## tetragonal BeCu2Cl4 (space group I-42m)
HSE03 results
cell volume per atom: 21.1 A^3/atom

## tetragonal NaKSe (space group P4/nmm)
DFT (r2SCAN) results
electron effective mass: 0.28 m_0

## rhombohedral ScHBrI (space group R3m)
r2SCAN+D3(BJ) results
lowest q = 0 optical phonon frequency ν_opt (minus sign if imaginary): 90.14 cm^-1

## monoclinic CsNaMgO2 (space group C2/c)
DFT (PBEsol) results
remark: doubtful
orientationally averaged effective hole mass (harmonic average): 3.238 m_0

## monoclinic AgTlSe2 (space group C2/m)
GAM results
remark: doubtful: this method may have relaxed the cell to another structure than the given one
cell volume per atom: 27.4 A^3/atom
expt.: AgTlSe2 (P-31m): volume = 28.01 Å³/atom (diffraction)

## tetragonal TaPt (space group P4/mmm)
DFT (PBEsol) results
cell volume per atom: 15.9 A^3/atom

## orthorhombic AgNCO (space group Cmcm)
rSCAN results
remark: doubtful: it includes the strain energy of another functional's geometry
ΔH_f: 0.33 eV per atom

## zinc-blende InP (space group F-43m)
r2SCAN+D3(BJ)-ATM results
cell volume per atom: 25.5 A^3/atom
expt.: volume = 25.03 Å³/atom (diffraction)

## Ca2ZnNi2 (space group Immm), +0.8% biaxial strain in the (100) plane
MS2 results
N(E) within ~0.2 eV of E_F: 0.497 states/eV per atom

## Be2Zn (space group Fd-3m)
DFT (LDA) results
N(E) within ~0.2 eV of E_F: 0.122 states/eV per atom
arithmetic mean of the Voigt and Reuss shear moduli: 88.56 GPa
E_Hill: 216.3 GPa
C11: 239.3 GPa
C12: 74.35 GPa
C44: 92.88 GPa

## triclinic Pt10PbGe (space group P-1)
DFT (r2SCAN) results
N(E) within ~0.4 eV of E_F: 0.721 states/eV per atom

## trigonal Ba2CaSrTaNbO9 (space group P3m1)
hybrid DFT (HSE06) results
calculated band gap E_g: 4.68 eV